First-principles data

Pt4CuAl3 (P4/mmm)
functional: LDA
calculated band gap: 0.00 eV

Sn3As2Se5S (P1)
functional: HSE06
calculated band gap: 0.00 eV

Hf2SnS2Se4 (P3m1)
functional: rVV10
calculated band gap: 0.35 eV

YLuAl2 (P4/mmm)
functional: PBEsol
calculated band gap: 0.00 eV

Ag3AuTe2 (R32)
functional: PBEsol
remark: doubtful: the gap is so narrow that the bands may be crossed or inverted
calculated band gap: 0.12 eV
expt.: Ag3AuTe2 (cubic petzite, I4132): band gap = 0.58 eV (powder, 300 K, UV-Vis-NIR diffuse reflectance)

FrK4Br5 (Immm)
functional: HSE06
calculated band gap: 5.19 eV

MnCo2Ge (Fm-3m), at 10 GPa
functional: HSE06
calculated band gap: 0.00 eV
expt.: MnCo2Ge (L21 Heusler, Fm-3m) at ambient pressure: band gap = 0 eV (metallic, no gap)

CuInGeS4 (I-4)
functional: LDA
calculated band gap: 1.18 eV

MgC2 (P6/mmm), on the lattice of MgB2
functional: optB88-vdW
calculated band gap: 0.00 eV

BaScCu2Si2 (P-3m1)
functional: HISS
calculated band gap: 0.00 eV

ordered Sr0.5Ca0.5Bi2O4 (Cm), +2.4% biaxial strain parallel to (100)
functional: HSE06+D3(BJ)
calculated band gap: 3.71 eV

ordered Sc0.5In0.5N (R3m), (0001) plane strained biaxially by -1.5%, remaining dimensions unchanged
functional: HSE06
calculated band gap: 2.33 eV

Ag2LaZn3 (P6/mmm)
functional: HSE06
calculated band gap: 0.00 eV

cubic inverse perovskite Ca3GeO
functional: SOGGA11
calculated band gap: 0.49 eV
expt.: Ca3GeO (Imma): optical gap = 0.8 eV (from a Tauc plot for a direct gap, at room temperature, by diffuse reflectance, on a pressed powder)

ordered AgInTe0.5Se1.5 (C2)
functional: OFR2
calculated band gap: 0.15 eV

ordered Sn0.5Ge0.5Se2 (P-42c)
functional: r2SCAN
calculated band gap: 0.92 eV

KLiTe (P-6m2)
functional: DSH
calculated band gap: 3.59 eV

CaMn2P2 (P-3m1), uniaxial strain ε = +1.5% along [0001]
functional: PBEsol+DMFT
calculated band gap: 0.00 eV

TaCoSn (F-43m), at the lattice parameters of VCoSn
functional: HSE06
calculated band gap: 1.62 eV

CuAu-ordered Al0.5Ga0.5N
functional: PBEsol
calculated band gap: 2.80 eV

Ba2PdCuP2 (P-6m2)
functional: HISS
calculated band gap: 0.00 eV

CaRh2GaSi (I4mm), at 15 GPa
functional: HISS+SOC
calculated band gap: 0.00 eV

RbZnInBr6 (P312)
functional: HSE06
calculated band gap: 3.91 eV

YLuB2 (P-1)
functional: HSE06
calculated band gap: 0.00 eV